* tetragonal SrZrO3 in I4/mcm: DFT (PBE) formation energy per atom -3.25 eV/atom; vs experiment: SrZrO3 (orthorhombic perovskite, Pnma): formation enthalpy = -1768 kJ/mol, or -3.664 eV/atom (powder, 298.15 K, emf third-law analysis combined with binary oxide data)
* B6P5N, two-dimensional structure: DFT (PBE) electron affinity 3.91 eV
* B2PN in Cm: DFT (PBEsol) one-third of the trace of the high-frequency dielectric tensor 7.867, directionally averaged long-wavelength refractive index 2.805
* (110)-oriented V surface in Im-3m, 12.7 Å thick layer: DFT (PBE) mean nearest-neighbor separation 2.528 Å, slab thickness between the outermost nuclei 10.35 Å, minimum interatomic distance 2.500 Å
* (11-20)-oriented RuIr surface in P-6m2, 8.1 Å thick layer: DFT-LDA (remark: doubtful: it includes the strain energy of another functional's geometry) E_surf 4.25 J/m2
* CdSe in Fm-3m: PW91 calculated Eg 0.00 eV; vs experiment: CdSe (phase not stated): band gap = 1.7 eV (n-type electrode)
* Li2CrO4 in Cmcm: B3LYP calculated largest eigenvalue gap in the neighborhood of the Fermi level 4.181 eV, calculated energy gap between occupied and unoccupied states 4.181 eV
* In2PAs in P-4m2, neutral In antisite on the As site, cell size N_atoms = 32: DFT (PBE) (remark: doubtful: the moment doesn't fit the electron count, so bands are partly filled on this k-mesh) total spin magnetic moment of the cell 1.035 μB, maximum local spin moment 0.138 μB